Calculations on a sheet of PdTaNbSe<sub>6</sub> (biaxially strained in plane by +4.8%) with LDA yield an average nearest-neighbor distance of 2.526 Å, a distance between the outermost atomic planes of 3.716 Å, a shortest center-to-vertex distance in the Pd coordination polyhedron of 2.440 Å and a distance from Pd to its farthest first-shell neighbor of 2.469 Å.
With PBE, we obtain for TaMo<sub>5</sub> (Cmmm) (ε<sub>biax</sub> = -1% in the (001) plane) (remark: doubtful: the average over energy may be far from the value at the Fermi level itself, and can even change the other way) an electronic DOS in a window of about ±0.2 eV centered on the Fermi energy of 0.534 states/eV per atom.
With HSE06, we obtain for ordered In<sub>0.25</sub>Ga<sub>0.25</sub>Al<sub>0.5</sub>N (P3m1) a calculated direct band gap of 2.112 eV.
With r2SCAN, we obtain for 4H-SiC (P6<sub>3</sub>mc) (remark: doubtful: it includes the strain energy of another functional's geometry) a formation enthalpy of -0.36 eV/atom. Experimentally, it has a formation enthalpy of -0.345 eV/atom (4H).
With HSE06+D3(BJ), we obtain for ordered Hf<sub>0.25</sub>Zr<sub>0.25</sub>Ti<sub>0.5</sub>O<sub>2</sub> (Pm) (uniaxial strain ε = +0.75% along [010]) a calculated direct band gap of 4.653 eV.
With PBEsol, we obtain for NiCo<sub>2</sub>As<sub>2</sub>Cl<sub>2</sub> (Cm) (+0.75% [010]/[001] shear strain) a calculated E<sub>gap</sub> of 0.00 eV.
With PBE, we obtain for ordered In<sub>0.5</sub>Al<sub>0.5</sub>N (R3m) a lattice constant a of 3.330 Å, a c-axis length of 16.55 Å, a crystal density of 5.322 g/cm³, an average nearest-neighbor distance of 1.965 Å and a shortest interatomic distance involving In of 2.119 Å.
Calculations on ordered Ta<sub>0.25</sub>Nb<sub>0.75</sub>N (Pmm2) with AM05 yield an electronic DOS in a window of about ±0.2 eV centered on the Fermi energy of 0.194 states/eV per atom.
Calculations on ordered Sc<sub>0.8</sub>Al<sub>0.2</sub>N (R-3m) (ε<sub>biax</sub> = +2.4% in the (0001) plane) with PBEsol yield a lattice constant a of 3.183 Å, a c-axis length of 37.52 Å, a crystal density of 4.190 g/cm³, an average nearest-neighbor distance of 2.214 Å, a shortest center-to-vertex distance in the Sc coordination polyhedron of 2.237 Å and a distance from Sc to its farthest first-shell neighbor of 2.244 Å.
With PET-OMat-S (machine-learned potential), we obtain for ordered AlP<sub>0.25</sub>As<sub>0.5</sub>Sb<sub>0.25</sub> (Amm2) an atomic volume of 24.4 Å^3/atom.
With MACE-MPA-0 (machine-learned potential), we obtain for ordered Ga<sub>1.5</sub>In<sub>0.5</sub>O<sub>3</sub> (Cm) a formation enthalpy of -1.93 eV/atom.
Calculations on ordered GaSe<sub>0.25</sub>S<sub>0.75</sub> (P3m1) (ε<sub>biax</sub> = +2.4% in the (0001) plane) with PBE+D3(BJ) yield an electron effective mass m* of 0.15 m0.
Calculations on V<sub>6</sub>SnSb (Pm-3) (ε<sub>biax</sub> = -1% in the (110) plane) with PET-OMat-S (machine-learned potential) yield a total energy per atom referenced to zero strain of 2.031 meV per atom and a mean in-plane stress (negative in compression) of -2.143 GPa.
Calculations on Fe<sub>7</sub>Co<sub>4</sub>Ni<sub>3</sub> (P4/mmm) (external pressure of 4 GPa) with r²SCAN+rVV10 yield an electronic DOS in a window of about ±0.4 eV centered on the Fermi energy of 0.783 states/eV per atom, a spin polarization near E<sub>F</sub> of -66.77 % and a maximum site-projected spin moment of 3.022 μ_B.
With HSE06@PBE, we obtain for ordered Ga<sub>1.5</sub>Al<sub>0.5</sub>BN<sub>3</sub> (Cm) (external pressure of 5 GPa) a calculated direct band gap of 4.240 eV.
With LDA, we obtain for MgF<sub>2</sub> (R-3m) a calculated direct band gap of 6.385 eV. As measured, MgF2 (P42/mnm) has a band gap of 12.4 eV (reflectance).
Calculations on PdAuAgBi (R-3m) (external pressure of 10 GPa) with r2SCAN yield an atomic volume of 17.9 Å^3/atom.
Calculations on LiVF4 (I41md) with revPBE (remark: doubtful) yield an electronic DOS in a window of about ±0.4 eV centered on the Fermi energy of 0.496 states/eV per atom and a spin polarization near E<sub>F</sub> of 100 %.
Calculations on WTiSSe<sub>3</sub> (P3m1) (ε<sub>biax</sub> = +3% in the (0001) plane) with r²SCAN+rVV10 yield a calculated E<sub>gap</sub> of 0.00 eV.
With Stillinger-Weber (force field), we obtain for sphalerite (ZnS) (+1.5% [110]/[001] shear strain) a total energy per atom referenced to zero strain of 0.329 meV per atom and a stress in shear of 0.360 GPa.
With r2SCAN, we obtain for CsKHCl (P4mm) a calculated direct band gap of 3.683 eV.
With HSE06@PBE, we obtain for ordered WS<sub>1.75</sub>Se<sub>0.25</sub> (P3m1) (external pressure of 0.5 GPa) a calculated direct band gap of 1.923 eV.
Calculations on B4As3Sb (Cm) with PBEsol (remark: without LO-TO splitting) yield an ω<sub>max</sub>(Γ) of 703 1/cm.
Calculations on ordered In<sub>0.5</sub>Ga<sub>0.5</sub>Se<sub>0.5</sub>Te<sub>0.5</sub> (Cm) (ε<sub>biax</sub> = -1% in the (100) plane) with PBEsol yield an electronic DOS in a window of about ±0.4 eV centered on the Fermi energy of 0.405 states/eV per atom, a total energy per atom referenced to zero strain of 1.831 meV per atom and a mean in-plane stress (negative in compression) of -1.107 GPa.